Computed values

formula, space group, case, functional, remark, result, experimental value
InScAl2Sb4, Pmm2, -, r²SCAN, -, orientationally averaged effective hole mass (harmonic average) 0.316 m_e, -
InGaN2, P3m1, -1% uniaxial strain along [0001], GGA-PBEsol, -, mean strain normal to the load axis 0.286 %, -
TlSe-type TlInS2, -, +4.5% shear strain between [001] and [100], HSE06@PBE, -, calculated band gap 1.44 eV, "unstrained TlInS2 (layered, C2/c): band gap = 2.28 eV (fundamental absorption edge)"
SiS2-type BeCl2, -, "+2% biaxial strain in the (100) plane, other dimensions held", GLLB-SC, -, calculated band gap 10.57 eV, -
Zr4H5, P-42m, -, PET-OMat-S (machine-learned potential), -, min. optical phonon freq. at Γ (imag. as negative) 140.2 cm-1, -
HgGeBr6, -, free-standing 2D crystal, HSE06@PBE, -, calculated minimum vertical band gap 2.490 eV, -
Ga2AlBP4, Pm, -3% biaxial strain in the (001) plane, GGA-PBEsol, -, largest Al–ligand distance in the first coordination shell 2.333 Å; out-of-plane strain ε_⊥ for the (001) orientation 1.764 %, -
Ca2SnO4, Pbam, -1% uniaxial strain along [001], PET-MAD-S 1.6+D3(BJ) (machine-learned potential), without LO-TO splitting, maximum zone-center phonon frequency (no LO-TO splitting) 613 cm-1, -
K2SbNbO6, Pm, +1.5% shear strain between [100] and [010], GGA-PBEsol, doubtful: it relaxed to a cell whose proportions differ from the given one's by over 8%, orientationally averaged effective hole mass (harmonic average) 1.206 m_e; E_strained − E_unstrained 1.040 meV/atom; shearing stress (τ) 1.467 GPa, -
Ta2NbN3, R32, "+1.6% biaxial strain in the (10-10) plane, other dimensions held", LDA, -, average nearest-neighbor distance 2.223 Å; distance from niobium to the closest atom in its first coordination shell 2.232 Å; largest Nb–ligand distance in the first coordination shell 2.245 Å, -
SnSiO4, Cmmm, -, HSE03, -, calculated minimum vertical band gap 3.730 eV, -
Ta2Nb3C5, R-3m, on the lattice of Ta2Nb3N5, r²SCAN, -, average nearest-neighbor distance 2.199 Å; average C-site bond length (6 nearest neighbors) 2.203 Å, -
CoAg3, Pmm2, -, GGA-PBEsol, -, lattice parameter along the a axis 2.729 Å; lattice parameter b 4.582 Å; lattice constant c 4.869 Å; crystal density 10.43 g/cm3; average nearest-neighbor distance 2.729 Å; distance from cobalt to the closest atom in its first coordination shell 2.729 Å, -
Tl2TeCl6, Fm-3m, +2% uniaxial strain along [001], GW (G₀W₀@PBE), -, calculated minimum vertical band gap 3.661 eV, -
YPb3, Pm-3m, -, GGA-PBEsol, -, ρ_0λ averaged over transport directions 10.04 10⁻¹⁶ Ω m², -
TiNbC2, R-3m, -, GGA-PBE, -, crystal density 6.382 g/cm3; average nearest-neighbor distance 2.198 Å; lattice parameter along the a axis 3.120 Å; lattice constant c 15.26 Å; average Ti-site bond length (6 nearest neighbors) 2.190 Å, -